When β-Li3N (P63/mmc) is calculated with PBEsol+D3(BJ), the volume is 8.1 Å3/atom. When Li3N (P6/mmm) is measured, the volume is 11.36 Å³/atom (diffraction).
We ran DFT-PBEsol on L11 PtPd (R-3m) (-1% biaxial strain in the (0001) plane) and found that its volume is 14.6 Å3/atom.
When Li2GeCrS6 (R3) is calculated with DFT-PBEsol, the volume is 17.5 Å3/atom.
We ran PET-MAD-S 1.6 (machine-learned potential) on orthorhombic Ti2NbN3 (Immm) (+1% biaxial strain in the (100) plane) and found that its volume is 10.1 Å3/atom.
We ran SevenNet-0 (machine-learned potential) on tetragonal La2MnAlO6 (P4/mmm) (at 8 GPa) and found that its volume is 11.2 Å3/atom.
We ran MACE-MPA-0 (machine-learned potential) on trigonal TaNb2N3 (P-3m1) (at 10 GPa) (remark: doubtful: it relaxed to a cell whose proportions differ from the given one's by over 8%) and found that its volume is 10.7 Å3/atom.
When monoclinic GeSi3O8 (C2) is calculated with rigid-ion Morse (force field), the volume is 14.5 Å3/atom.
We ran DFT (LDA) on rhombohedral antimony telluride (Sb2Te3) (R-3m) (+3% biaxial strain in the (0001) plane) and found that its volume is 32.2 Å3/atom. Experimentally, unstrained Sb2Te3 (R-3m) has a volume of 31.97 Å³/atom (302 K, diffraction).